{"formula": "VSrAs2", "sg": "I4/mmm", "xc": "PET-OMat-S (machine-learned potential)", "bulk modulus B_0 [GPa]": 64}
{"formula": "NbP (niobium monophosphide)", "sg": "Fm-3m", "xc": "DFT-PBEsol", "bulk modulus B_0 [GPa]": 186, "expt.": "NbP (I41md): bulk modulus = 207 GPa (synchrotron XRD in a diamond anvil cell)"}
{"formula": "Ba2ZrTaO6", "sg": "P4/mmm", "xc": "MACE-MPA-0 (machine-learned potential)", "bulk modulus B_0 [GPa]": 149}
{"formula": "ordered Sc0.5In0.5N", "sg": "R-3m", "xc": "PW91", "bulk modulus B_0 [GPa]": 178}
{"formula": "InTe (indium(II) telluride)", "sg": "P-6m2", "xc": "PBE+D3(BJ)", "bulk modulus B_0 [GPa]": 23, "expt.": "InTe (I4/mcm): bulk modulus = 28.7 GPa (high-pressure diffraction)"}
{"formula": "Li2CoTiO4", "sg": "P-1", "xc": "rigid-ion Morse (force field)", "bulk modulus B_0 [GPa]": 132}
{"formula": "Al5Tl2", "sg": "C2/m", "xc": "PET-OMAD-S (machine-learned potential)", "bulk modulus B_0 [GPa]": 47}
{"formula": "C2Ge5Si5", "sg": "P3m1", "xc": "MACE-MPA-0 (machine-learned potential)", "bulk modulus B_0 [GPa]": 86}
{"formula": "fcc copper", "xc": "DFT-PBEsol", "bulk modulus B_0 [GPa]": 169, "expt.": "bulk modulus = 133 GPa (typical textbook value)"}
{"formula": "cubic strontium titanium trioxide", "sg": "Pm-3m", "xc": "PW91", "bulk modulus B_0 [GPa]": 172, "expt.": "bulk modulus = 174 GPa (cubic perovskite, adiabatic)"}
{"formula": "HgCu2SiSe4", "sg": "I-4", "xc": "MACE-MPA-0+D3(BJ) (machine-learned potential)", "bulk modulus B_0 [GPa]": 65}
{"formula": "ordered AlAs0.5Sb0.5", "sg": "P-4m2", "xc": "DFT-PBEsol", "bulk modulus B_0 [GPa]": 62}
{"formula": "ordered GaP0.75As0.25", "sg": "Cm", "xc": "DFT-PBEsol", "bulk modulus B_0 [GPa]": 81}
{"formula": "ordered AlP0.2As0.8", "sg": "R3m", "xc": "PET-OMat-S (machine-learned potential)", "bulk modulus B_0 [GPa]": 70}
{"formula": "AlGa3SbP3", "sg": "R3m", "xc": "DFT-PBEsol", "bulk modulus B_0 [GPa]": 74}
{"formula": "half-Heusler NiScSb", "xc": "CHGNet 0.3.0 (machine-learned potential)", "bulk modulus B_0 [GPa]": 75}
{"formula": "HgMg3S4", "sg": "P3m1", "xc": "DFT-PBE", "bulk modulus B_0 [GPa]": 54}
{"formula": "Cu2AgNi", "sg": "P2/m", "xc": "PET-OMat-S (machine-learned potential)", "bulk modulus B_0 [GPa]": 142}
{"formula": "TiSiO4 (titanium orthosilicate)", "sg": "Cmmm", "xc": "DFT (LDA)", "bulk modulus B_0 [GPa]": 277}
{"formula": "6H-SiC", "sg": "P63mc", "xc": "PET-OMat-S (machine-learned potential)", "bulk modulus B_0 [GPa]": 212, "expt.": "bulk modulus = 230.2 GPa (6H, pressure derivative fixed at 4, XRD)"}
{"formula": "InAl3O6", "sg": "R3", "xc": "MACE-MPA-0+D3(BJ) (machine-learned potential)", "bulk modulus B_0 [GPa]": 212}
{"formula": "ordered In0.2Ga0.8As", "sg": "I-4", "xc": "DFT-PBEsol", "bulk modulus B_0 [GPa]": 66}
{"formula": "In3PAs2", "sg": "Pmm2", "xc": "DFT-PBEsol", "bulk modulus B_0 [GPa]": 59}
{"formula": "HfCs4GeCl12", "sg": "R-3m", "xc": "DFT-PBEsol", "bulk modulus B_0 [GPa]": 11}
{"formula": "ordered Cs0.5Li0.5NbO3", "sg": "R3", "xc": "MACE-MPA-0+D3(BJ) (machine-learned potential)", "bulk modulus B_0 [GPa]": 49}
{"formula": "TiNb2CN2", "sg": "P3m1", "xc": "SevenNet-l3i5 (machine-learned potential)", "bulk modulus B_0 [GPa]": 264}
{"formula": "PtRu3GeSi3", "sg": "Pm", "xc": "MACE-MPA-0 (machine-learned potential)", "bulk modulus B_0 [GPa]": 192}
{"formula": "CdPbS2", "sg": "R-3m", "xc": "PET-OMAD-S (machine-learned potential)", "bulk modulus B_0 [GPa]": 68}
{"formula": "AuInSb2", "sg": "P-4m2", "case": "at the lattice parameters of InGaSb2", "xc": "PET-MAD-S 1.6 (machine-learned potential)", "bulk modulus B_0 [GPa]": 50}
{"formula": "cubic perovskite barium metatitanate", "xc": "SevenNet-l3i5 (machine-learned potential)", "bulk modulus B_0 [GPa]": 162, "expt.": "bulk modulus = 200 GPa (cubic perovskite)"}
{"formula": "Fe2PdNi", "sg": "P4/mmm", "xc": "EAM (force field)", "bulk modulus B_0 [GPa]": 147}
{"formula": "Si (elemental silicon)", "sg": "Ia-3", "xc": "RPBE", "bulk modulus B_0 [GPa]": 80, "expt.": "bulk modulus = 117 GPa (Si-III (bc8), pressure derivative fixed at 5, compression)"}